Computed values

silver chromium thiophosphate (AgCrP2S6) (P2/c), cadmium substituting for silver (Cd_Ag), 1/4 substitution by DFT (LDA) (remark: not the ground state) -> calculated largest energy gap near the Fermi level 0.659 eV, calculated highest occupied to lowest unoccupied eigenvalue gap 0.000 eV [experiment: undoped AgCrP2S6 (P2/c): optical gap 1.32 eV (300 K, absorption onset from transmission and reflection)]
SrUSe2O8 (P-1), neutral vacant oxygen site (Va_O) (site 3 of 8), 24-atom simulation cell by hybrid DFT (HSE06) (remark: doubtful) -> calculated largest energy gap near the Fermi level 2.211 eV
Al10Ge2O19 (Cmc21), phosphorus substituting for oxygen (P_O) (site 15 of 15), 1/38 substitution by hybrid DFT (HSE06) -> calculated largest energy gap near the Fermi level 1.680 eV, largest local spin magnetic moment μ_spin 0.401 μ_B
Cs2OsO2F4 (I4/mmm) by DD-PBE0 (remark: doubtful) -> calculated largest energy gap near the Fermi level 5.691 eV
ordered In0.625Ga0.375As0.625Sb0.375 (Cm) by LC-ωPBE (remark: doubtful: the cell isn't fully relaxed) -> calculated largest energy gap near the Fermi level 3.640 eV, calculated highest occupied to lowest unoccupied eigenvalue gap 3.640 eV
Rb2AsP2 (Fmmm), neutral vacant rubidium site (Va_Rb) (8-fold site), 50-atom simulation cell by hybrid DFT (HSE06) -> calculated largest energy gap near the Fermi level 1.083 eV, largest local spin magnetic moment μ_spin 0.046 μ_B
CaPb2O2Cl2, tin substituting for lead (Sn_Pb) in a sheet, 1/10 substitution by HSEsol -> calculated largest energy gap near the Fermi level 3.526 eV, calculated highest occupied to lowest unoccupied eigenvalue gap 3.526 eV
ordered Ga0.8Al0.2As0.4Sb0.6 (Cm), neutral vacant gallium site (Va_Ga) (next to 2 As and 2 Sb), 30-atom simulation cell by hybrid DFT (HSE06) -> calculated largest energy gap near the Fermi level 0.670 eV, calculated highest occupied to lowest unoccupied eigenvalue gap 0.000 eV
germanium(IV) oxide (GeO2) (I4/m), vanadium substituting for germanium, 25% V doping by hybrid DFT (HSE06) (remark: doubtful) -> calculated largest energy gap near the Fermi level 1.770 eV [experiment: undoped GeO2 (rutile, P42/mnm): band gap 4.68 eV (10 K, optical absorption)]
wurtzite magnesium telluride, chromium substituting for magnesium (Cr_Mg), 1/18 substitution by DFT (PBEsol) (remark: doubtful) -> calculated largest energy gap near the Fermi level 1.414 eV [experiment: undoped MgTe (β, wurtzite, P63mc): band gap 3.49 eV (direct)]
TlInTiF6 (Cm), neutral vacant fluorine site (Va_F) (site 1 of 4), 36-atom simulation cell by r2SCAN+rVV10 -> calculated largest energy gap near the Fermi level 2.487 eV, calculated highest occupied to lowest unoccupied eigenvalue gap 0.020 eV
Pb4Sn3S7 (Imm2), neutral sulfur-on-lead antisite (S_Pb) (site 3 of 4), 28-atom simulation cell by mBEEF -> calculated largest energy gap near the Fermi level 0.451 eV, calculated highest occupied to lowest unoccupied eigenvalue gap 0.000 eV
SnGeTe2 (C2) by hybrid DFT (HSE06) -> calculated largest energy gap near the Fermi level 0.432 eV, calculated highest occupied to lowest unoccupied eigenvalue gap 0.432 eV
BaLaAuTe3 (P21/m), neutral Te vacancy (next to 2 Ba and 3 La), 24-atom cell by hybrid DFT (HSE06) (remark: doubtful: the moment doesn't fit the electron count, so bands are partly filled on this k-mesh) -> calculated largest energy gap near the Fermi level 0.520 eV, calculated highest occupied to lowest unoccupied eigenvalue gap 0.000 eV, net spin magnetization integrated over the cell 1.25 μ_B, largest local spin magnetic moment μ_spin 0.106 μ_B
hafnon (hafnium(IV) silicate) by DD-PBE0 -> calculated largest energy gap near the Fermi level 8.226 eV, calculated highest occupied to lowest unoccupied eigenvalue gap 8.226 eV [experiment: HfSiO4 (amorphous): band gap 6.0 eV]
AlNbO4 (C2/c), neutral H interstitial, 24-atom cell by HSE12s -> calculated largest energy gap near the Fermi level 2.862 eV, calculated highest occupied to lowest unoccupied eigenvalue gap 1.524 eV, net spin magnetization integrated over the cell 1 μ_B, largest local spin magnetic moment μ_spin 0.799 μ_B
ordered Cd0.2Zn0.8S (Cm), neutral native cadmium interstitial (Cd_i), 30-atom simulation cell by DFT (PBEsol) -> calculated largest energy gap near the Fermi level 1.108 eV, calculated highest occupied to lowest unoccupied eigenvalue gap 0.657 eV [experiment: Cd0.2Zn0.8S (alloy, F-43m): band gap 3.25 eV (film, 190 nm, optical absorption)]
Al6Ge5 (R-3c), gallium substituting for germanium (Ga_Ge) (6-fold site), 1/30 substitution by BEEF-vdW -> calculated largest energy gap near the Fermi level 0.328 eV, calculated highest occupied to lowest unoccupied eigenvalue gap 0.000 eV
ZnO2 (Pa-3), Na substituting for Zn, 1 in 16 by DFT (PBEsol) -> calculated largest energy gap near the Fermi level 2.337 eV, calculated highest occupied to lowest unoccupied eigenvalue gap 0.000 eV [experiment: ZnO2 (Pa-3): band gap 4.6 eV (nanostructure, optical absorption)]
β-KP2BiSe6, germanium substituting for bismuth (Ge_Bi), 1/4 substitution by DFT (r2SCAN) -> calculated largest energy gap near the Fermi level 1.829 eV, calculated highest occupied to lowest unoccupied eigenvalue gap 0.301 eV
BaIn2S2Se2 (Cccm), P substituting for S, 1 in 8 by hybrid DFT (HSE06) -> calculated largest energy gap near the Fermi level 1.400 eV, calculated highest occupied to lowest unoccupied eigenvalue gap 1.400 eV, net spin magnetization integrated over the cell 1 μ_B, largest local spin magnetic moment μ_spin 0.522 μ_B
copper(II) metasilicate (CuSiO3) (Pmma), chromium substituting for copper (Cr_Cu), 1/6 substitution by DFT (r2SCAN) (remark: not the ground state) -> calculated largest energy gap near the Fermi level 1.241 eV, calculated highest occupied to lowest unoccupied eigenvalue gap 0.000 eV [experiment: undoped CuSiO3 (dehydrated dioptase, R-3): band gap 3.52 eV (powder, 300 K, UV-VIS reflectance)]
Sr2TeBr2 (R-3m), neutral Br-on-Te antisite, 35-atom cell by rVV10 -> calculated largest energy gap near the Fermi level 2.701 eV, calculated highest occupied to lowest unoccupied eigenvalue gap 0.000 eV
Cs2K2HgAs2 (R-3m) by DFT (LDA) -> calculated largest energy gap near the Fermi level 0.475 eV, calculated highest occupied to lowest unoccupied eigenvalue gap 0.475 eV
indium orthovanadate-I, tantalum substituting for vanadium (Ta_V) (site 1 of 2), 1/4 substitution by MS1 -> calculated largest energy gap near the Fermi level 3.661 eV, calculated highest occupied to lowest unoccupied eigenvalue gap 3.661 eV
Pb3Cd2S5 (C2/m), Sb substituting for Pb (site 1 of 2), 1 in 9 by hybrid DFT (HSE06) -> calculated largest energy gap near the Fermi level 1.198 eV, calculated highest occupied to lowest unoccupied eigenvalue gap 0.000 eV
MgB2C2 (Pnnm), neutral B vacancy, 60-atom cell by rMS-RPBEl (remark: doubtful) -> calculated largest energy gap near the Fermi level 0.434 eV
α-diarsenic triselenide, antimony substituting for selenium (Sb_Se) (site 2 of 3), 1/24 substitution by rVV10 (remark: doubtful) -> calculated largest energy gap near the Fermi level 0.514 eV [experiment: undoped As2Se3 (P21/c): band gap 1.8 eV]
tetragonal scheelite BiVO4 (I41/a), Ti substituting for V, 1 in 4 by hybrid DFT (HSE06) -> calculated largest energy gap near the Fermi level 2.926 eV, calculated highest occupied to lowest unoccupied eigenvalue gap 0.000 eV
HCuTlSeO5 (P21/m), lead substituting for thallium (Pb_Tl), 1/4 substitution by hybrid DFT (HSE06) (remark: not the ground state; doubtful) -> calculated largest energy gap near the Fermi level 2.231 eV
tetragonal silver indium disulfide, zirconium substituting for indium (Zr_In), 1/8 substitution by EV93 -> calculated largest energy gap near the Fermi level 1.213 eV, calculated highest occupied to lowest unoccupied eigenvalue gap 0.000 eV [experiment: undoped AgInS2 (chalcopyrite, I-42d): band gap 1.9 eV (direct, at unspecified low temperature, electroreflectance)]
Rb2KAg3Sb2 (R-3m) by r2SCANh -> calculated largest energy gap near the Fermi level 1.945 eV, calculated highest occupied to lowest unoccupied eigenvalue gap 1.945 eV